Simulation summary

Within r²SCAN, HfTi3Ga2N2 (P3m1) is found to have a volume of 13.5 Å3/atom.

Within PET-OMat-S (machine-learned potential), Al$_{6}$InMgBa$_{2}$ (C222) is found to have a volume of 25.3 Å3/atom.

Within PBEsol, tetragonal KRb2TeH (P4/mmm, #123) is found to have a volume of 32.4 Å3/atom.

CF$_{4}$ phase II (under an applied pressure of 2 GPa) was studied in r2SCAN+D3(BJ), where its volume equals 10.9 Å3/atom. Measurements on CF4 (C2/c) at ambient pressure find a volume of 13.28 Å³/atom (diffraction).

Within HSE12s, Ga$_{2}$Ru$_{4}$Sc$_{3}$Hf$_{3}$ (I4/mmm) is found to have a volume of 17.2 Å3/atom.

Sn$_{2}$HfSe$_{6}$ (R$\bar{3}$) (+1.2% strain applied along the [11$\bar{2}$0] axis) was studied in rev-vdW-DF2, where its volume equals 26.6 Å3/atom.

NiRh$_{4}$ (I4/m) was studied in r2SCAN+rVV10, where its volume equals 13.0 Å3/atom.

Within r²SCAN, GaInB$_{2}$Sb$_{4}$ (Amm2) is found to have a volume of 24.6 Å3/atom.

Within PBEsol, CuPt$_{3}$Co$_{2}$ (P4/mmm) is found to have a volume of 13.1 Å3/atom.

InCaP (P3m1) was studied in PBEsol, where its volume equals 25.1 Å3/atom.

CuPN$_{2}$ (I$\bar{4}$2d) (+0.8% strain applied along the [001] axis) was studied in TM, where its volume equals 9.6 Å3/atom.

Within HSEsol, BiZrTi (I4/mmm) is found to have a volume of 21.3 Å3/atom.